TiMoPt2Ni2 intermetallic (C2/m), +2% (001) biaxial strain; DFT (PBE); near-Fermi-level density of states (DOS, window half-width ≈ 0.2 eV): 0.769 states/eV per atom; strain energy per atom: 8.683 meV per atom; direction-averaged in-plane stress σ_ip (positive for tension): 5.072 GPa
wurtzite ZnO (P63mc), uniaxially strained by -1.6% along [1-100]; PBE+U; V/N: 12 A^3/atom [experiment: unstrained ZnO (P63mc): volume 11.90 Å³/atom (293 K, diffraction)]
Sb2Ge3O9, 2D form, +1% in-plane uniaxial strain perpendicular to the shortest lattice vector; PBE0@PBE; valence band maximum below the vacuum level: 7.8 eV
FePtNi6 (Pmm2); EAM (force field); V/N: 11 A^3/atom
marcasite-type RuAs2; DFT (PBEsol); largest Ru–ligand distance in the first coordination shell: 2.469 Å
Ta3VO8 (Immm), at 20 GPa; DFT (PBEsol); net magnetic moment μ: 0.2 μB/atom
cobalt platinum nickel germanide Co2PtNiGe8 (C2/m); DFT (PBEsol); near-Fermi-level density of states (DOS, window half-width ≈ 0.4 eV): 0.332 states/eV per atom
α-CdSO4 (Pmn21), +3% (100) biaxial strain; DFT (PBE); effective mass of electrons: 0.44 m₀
zirconium molybdenum nitride ZrMo5N6 (C2/m); rVV10; near-Fermi-level density of states (DOS, window half-width ≈ 0.4 eV): 0.391 states/eV per atom
Ga2B2N3As (Pmm2), at p = 2 GPa; PBE0; calculated bandgap: 2.9 eV
LuTaPtZn intermetallic (P4mm); DFT (PBEsol); V/N: 18 A^3/atom
Nb8C3N5 (Pmmm); DFT (PBE); largest Nb–ligand distance in the first coordination shell: 2.280 Å
zincblende CdSe (F-43m), +1% (001) biaxial strain; MACE-MPA-0 (machine-learned potential) (remark: without LO-TO splitting); top zone-centre optical mode: 146 1/cm [experiment: unstrained CdSe (zincblende, F-43m): zone-centre TO phonon 169 cm⁻¹ (300 K)]
FeWSn2 (P21); SCAN; near-Fermi-level density of states (DOS, window half-width ≈ 0.2 eV): 0.523 states/eV per atom; spin polarization around the Fermi energy: -26.33 %; highest spin moment of any atom: 2.586 Bohr magnetons
In2GaSe3, sheet, -0.5% uniaxial strain along a shortest lattice vector; HSE06@PBE; calculated lowest direct bandgap: 2.579 eV
Zn2AsBr (P2), +0.8% biaxial strain in the (001) plane; PBE+D3(BJ); effective mass of electrons: 0.09 m₀
MgAl2O4 spinel (Fd-3m), -1% (001) biaxial strain; DFT (PBEsol); V/N: 9 A^3/atom [experiment: unstrained MgAl2O4 (Fd-3m): volume 9.87 Å³/atom (diffraction)]
titanium tungsten oxide TiWO5 (Amm2); DFT (PBEsol); ΔE_f: -2.5 eV atom⁻¹
GeMoO5 (Pmn21), +3% uniaxial strain along [010]; DFT (PBE); near-Fermi-level density of states (DOS, window half-width ≈ 0.4 eV): 0.189 states/eV per atom
MgZnSc4O8 (F-43m), on the lattice of MgZnGa4O8; DFT (PBE); calculated lowest direct bandgap: 3.786 eV
hexagonal Mg2Ni, -3% uniaxial deformation along [0001], cell otherwise fixed; PET-OMat-S (machine-learned potential); strain energy per atom: 6.303 meV per atom; uniaxial tensile stress (negative in compression): -4.074 GPa
SnSiO4 (P21212); DFT (PBEsol); effective mass of electrons: 0.27 m₀
Cu2ScGaO4 (P-3m1); DFT (PBE); ΔE_f: -1.8 eV atom⁻¹
magnesium cadmium zinc oxide Mg3CdZn2O6 (P3m1), uniaxially strained by -0.5% along [11-20]; DFT (PBE); average transverse strain: 0.169 %